crystal; space group; case; theory; remark; result; lab value
ordered Cd₀.₅Zn₀.₅Sc₂O₄; F-43m, #216; constrained to the CdZnIn₄O₈ lattice; HSE06 hybrid DFT; -; computed E_g (direct) 4.454 eV; -
ZnNa₂SiSe₂S₂; C2, #5; -; HSE06 hybrid DFT; doubtful: it relaxed to a cell whose proportions differ from the given one's by over 8%; "computed E_g (direct) 3.834 eV; direction-averaged hole mass m_h (harmonic mean) 0.658 mₑ; Voigt–Reuss–Hill shear modulus 12.18 GPa; E_VRH 32.48 GPa; Hill-averaged Poisson ratio 0.333; longitudinal wave speed c_L in a polycrystal 3.950 km/s"; -
ordered MgS₀.₅Se₀.₅; R-3m, #166; -3% biaxial (0001) strain at constant perpendicular cell length; DFT-LDA; -; computed E_g (direct) 2.733 eV; -
NbLaBa₂O₆; I4/m, #87; -1.6% strain applied along the [100] axis; HSE06 hybrid DFT; -; "computed E_g (direct) 4.717 eV; strain energy 1.677 meV per atom; longitudinal stress in uniaxial tension (+) or compression (−) -2.091 GPa"; -
InSb₂O₄Br; P4/mmm, #123; -; GW (G0W0 from PBE); -; "computed E_g (direct) 2.550 eV; median photon energy of the optical transitions 6.550 eV"; -
ZnAl2Te4; Fd-3m; -; mTASK; -; computed E_g (direct) 1.829 eV; -
ordered MgPb₂Se₂.₅Te₀.₅; P3m1, #156; -; HSE06 hybrid DFT; -; "computed E_g (direct) 1.890 eV; direction-averaged hole mass m_h (harmonic mean) 0.741 mₑ"; -
AlSc₂N₃; P-3m1, #164; -1.5% biaxial (0001) strain at constant perpendicular cell length; GW (G0W0 from HSE06); -; computed E_g (direct) 3.245 eV; -
AlB₃N₄; Cm, #8; +1.6% strain applied along the [100] axis; GFN1-xTB (tight binding); doubtful: it relaxed to a cell whose proportions differ from the given one's by over 8%; computed E_g (direct) 0.249 eV; -
Zr₂HfSiO₈; I-42m, #121; -; AM05; -; computed E_g (direct) 4.388 eV; -
ordered Cs₂AuP₀.₅As₀.₅; Amm2, #38; -; HSE06 hybrid DFT; -; computed E_g (direct) 1.546 eV; -
BiYNa₂O₄; P2/m, #10; under 5 GPa pressure; evGW0@PBEsol; -; computed E_g (direct) 3.776 eV; -
KTaO3; Pm-3m; +1.2% shear strain between [001] and [110]; HSEsol; -; "computed E_g (direct) 4.147 eV; strain energy 0.614 meV per atom; tangential stress 1.321 GPa"; unstrained KTaO3 (Pm-3m): smallest direct gap 4.15 eV (295 K, spectroscopic ellipsometry)
zinc-blende AlP; -; biaxially strained by -1.5% in the (111) plane; optPBE-vdW; -; computed E_g (direct) 3.223 eV; unstrained AlP (cubic, F-43m): smallest direct gap 3.6 eV (4.2 K, at Γ point)
YNbS4; I41/a; -; HSE06 hybrid DFT; -; computed E_g (direct) 1.707 eV; -
Ca₃SbIBr₂; P4/mmm, #123; -; HSE06 hybrid DFT; -; "computed E_g (direct) 2.240 eV; direction-averaged hole mass m_h (harmonic mean) 0.345 mₑ; Voigt–Reuss–Hill shear modulus 19.63 GPa; E_VRH 48.50 GPa; C11 68.61 GPa; C12 9.35 GPa"; -
ZnCd₅S₆; P3m1, #156; -; B3LYP+SOC; -; computed E_g (direct) 2.424 eV; -
AlAg₂BS₄; I-4, #82; -; r2SCAN meta-GGA; -; computed E_g (direct) 2.740 eV; -
trigonal Se; -; +3% strain applied along the [0001] axis; HSE06+D3(BJ); -; computed E_g (direct) 1.236 eV; unstrained Se (P3221): smallest direct gap 1.95 eV (at an unstated temperature)
GaIn₂YN₄; Pm, #6; -; MVS; -; computed E_g (direct) 1.498 eV; -
HfSe; I41md; -; HSE06 hybrid DFT; -; computed E_g (direct) 0.247 eV; -
scheelite VScO₄; -; -; r²SCAN+rVV10; -; computed E_g (direct) 2.768 eV; VScO4 (I41/amd): optical gap 3.49 eV (77 K, lowest band of the luminescence excitation spectrum)
Al₂BaSe₄; Cccm, #66; constrained to the BaAl₂S₄ lattice; HSE06 hybrid DFT; -; computed E_g (direct) 3.853 eV; -
InAl3P3As; Pmm2; +1.5% biaxial strain in the (001) plane; HSE06 hybrid DFT; -; computed E_g (direct) 2.214 eV; -